Calculated properties

As₃Ga₅P₂ (space group C2), on the lattice of In5P2As3 | SOGGA | calculated band gap: 0.00 eV; vs expt.: unstrained GaAs0.6P0.4 (alloy, F-43m): band gap = 1.91 eV (300 K)
C₂GaInMn₆ (space group Fm3̄m) | HSE06 hybrid DFT | calculated band gap: 0.00 eV